DFT results

## Ti2TaNi2Al5 (P4/mbm)
EAM (force field) results
remark: doubtful: it relaxed to a cell whose proportions differ from the given one's by over 8%
volume: 16.1 Å³/atom

## Ni3Co3Fe (P63/m, #176)
MACE-MPA-0 (machine-learned potential) results
volume: 11.1 Å³/atom

## Cu3Ni (P4/mmm, #123)
r2SCAN meta-GGA results
volume: 11.1 Å³/atom

## Bi4Se3Te3 (Cm)
rev-vdW-DF2 results
volume: 31.8 Å³/atom

## Ga2Ba3 (C2/c, #15)
r2SCAN meta-GGA results
volume: 37.0 Å³/atom

## In8TeSeS2 (Cm, #8)
PET-OMAD-S (machine-learned potential) results
volume: 25.8 Å³/atom

## Ni5Pd (P-3m1, #164)
SevenNet-0 (machine-learned potential) results
volume: 11.7 Å³/atom

## Ca3Zn2Si4 (C2/m)
r2SCAN+rVV10 results
volume: 20.7 Å³/atom

## Pb8Ru (P-62m, #189)
DFT (PBEsol) results
volume: 27.5 Å³/atom

## PtTi3 (Pm-3n, #223)
DFT (PBEsol) results
volume: 15.5 Å³/atom
expt.: volume 15.91 Å³/atom (diffraction)

## Ag2CaSiSe4 (I222, #23)
DFT (PBEsol) results
volume: 23.4 Å³/atom

## Zn3MgO4 (Pmmm, #47)
DFT (PBEsol) results
volume: 9.7 Å³/atom

## PdIrHf2 (Cmcm, #63)
DFT (PBEsol) results
volume: 18.0 Å³/atom

## Ni3RuCu3Mo (Pmm2, #25)
r2SCAN+rVV10 results
volume: 11.9 Å³/atom

## Ta2LaSi2C (P4/mmm, #123)
r2SCAN meta-GGA results
volume: 17.6 Å³/atom

## Co4Ni4Si3Ge (Pm, #6)
PET-OMat-S (machine-learned potential) results
volume: 11.0 Å³/atom

## GaMgSc2 (Fm-3m, #225)
PET-OMat-S (machine-learned potential) results
volume: 20.4 Å³/atom

## IrMn3Ti4 (Pmmm, #47)
r2SCAN meta-GGA results
remark: doubtful
volume: 13.7 Å³/atom

## Ir4P3N5 (P1, #1)
N12 results
volume: 11.1 Å³/atom

## Al3Cu2CoZrScLi (Pm, #6)
SG4 results
volume: 15.5 Å³/atom

## ZnHgCd2S4 (I-42m, #121)
MACE-MPA-0 (machine-learned potential) results
volume: 24.7 Å³/atom

## Al4Ga4Mg5 (I4/m, #87)
DFT (PBEsol) results
volume: 18.7 Å³/atom

## Ag3K3SbAs (R3m, #160)
r2SCAN meta-GGA results
volume: 29.4 Å³/atom

## MgNiO3 (Pnma)
r2SCAN meta-GGA results
volume: 8.8 Å³/atom

## HgPb2S3 (C2/m, #12)
DFT (PBEsol) results
volume: 24.5 Å³/atom

## Ta10W (C2/m)
PET-OMat-S (machine-learned potential) results
volume: 18.0 Å³/atom

## CoSrSi (P4/nmm, #129)
r2SCAN meta-GGA results
volume: 22.9 Å³/atom

## RuGeSi (P4/nmm, #129)
PET-OMAD-S (machine-learned potential) results
volume: 14.9 Å³/atom

## RuAl2 (Fddd)
DFT (PBEsol) results
volume: 13.8 Å³/atom

## W3Ti (R-3m, #166)
DFT (PBEsol) results
volume: 15.6 Å³/atom

## TlLi2AsS4 (I-42m, #121)
PET-MAD-S 1.6 (machine-learned potential) results
volume: 22.7 Å³/atom

## Ni6HfSi6 (P6/mmm, #191)
SevenNet-0 (machine-learned potential) results
volume: 12.2 Å³/atom